Simulation summary

CaFeOS in P21, -1.2% biaxial strain in the (100) plane; HSE06; volume 18 Å³ per atom; vs measured: unstrained CaFeOS (P63mc): volume 17.29 Å³/atom (293 K, diffraction)
barium zirconium tantalum oxide Ba2ZrTaO6 in No. 123; PBEsol+U; volume 14 Å³ per atom